Computed values

r²SCAN+U predicts that AlV2O4 [#74] has a density of 4.45 g/cm³ and an energy above competing phases of 121 meV/atom.

r²SCAN+U+rVV10 gives BiMnF6 [P21] a density of 6.04 g/cm³ and an energy above competing phases of 43 meV/atom.

GGA-PBEsol gives LiCa2NiN2 [#136] a formation energy of -0.70 eV per atom.

r²SCAN predicts that Ti2FeCoSi [#160] has a density of 6.28 g/cm³, an energy above competing phases of 186 meV/atom, a cohesive energy of 5.08 eV/atom and a states at Fermi level of 0.55 per eV per atom.

r²SCAN gives Ag2SeS4 [#1] a volume of 26.3 Å³ per atom.

r²SCAN predicts that Fe9Sn [#2] has a net magnetic moment of 2.34 μB per atom.

r²SCAN+rVV10 gives V3As2Se3 [Pm] a volume of 19.4 Å³ per atom.

r²SCAN+rVV10 predicts that BaY2Te4 [Cm] has a net magnetic moment of 0.00 μB per atom.

r²SCAN predicts that the (11-22) face of AlB2-type manganese diboride has a surface energy of 1.90 J/m².

r²SCAN+rVV10 gives AgCuSF6 [#2] a net magnetic moment of 0.00 μB per atom.

r²SCAN+rVV10 predicts that Ta3Al3Bi4 [#191] has a net magnetic moment of 0.00 μB per atom.

r²SCAN+rVV10 predicts that AgBiRuO4 [#62] has a formation energy of -0.95 eV per atom.

r²SCAN predicts that Ti4CrC3 [#57] has a formation energy of -0.72 eV per atom.

r²SCAN gives Nb5Co3 [Im-3m] a density of 8.62 g/cm³, an energy above competing phases of 44 meV/atom, a cohesive energy of 5.85 eV/atom and a states at Fermi level of 0.60 per eV per atom.

r²SCAN gives Co6Ir [#15] a net magnetic moment of 1.65 μB per atom.

r²SCAN predicts that Co2GaB [#12] has a volume of 9.9 Å³ per atom.

r²SCAN+rVV10 predicts that As2TeS2 [#127] has a formation energy of -0.02 eV per atom.

r²SCAN+rVV10 predicts that Zn2OTe [Cm] has a net magnetic moment of 0.00 μB per atom.

r²SCAN+U predicts that calcite-type vanadium borate has a largest atomic moment of 1.61 μB, a magnetisation of 0.52 T and a lead of parallel spins over the best other order of 7 meV per magnetic atom. Experiment gives it a net moment of 0.362 μB/atom (from static magnetisation).

r²SCAN gives KSrV2O5F [#123] a density of 4.73 g/cm³, an energy above competing phases of 70 meV/atom, a cohesive energy of 5.59 eV/atom and a states at Fermi level of 0.20 per eV per atom.

r²SCAN+U gives the (110) face of molybdenum trifluoride (MoF3) [#63] an ionization potential of 7.84 eV.

r²SCAN predicts that Mg2Mn3Ga [#166] has a bulk modulus of 60 GPa.

r²SCAN+U gives titanium monoxide (TiO) [#189] a volume of 10.5 Å³ per atom. Experiment gives TiO (Fm-3m) a volume of 9.89 Å³/atom (diffraction).

r²SCAN+D4 predicts that the (11-1) surface of As2Se3 [C2/m] has a surface energy of 0.21 J/m².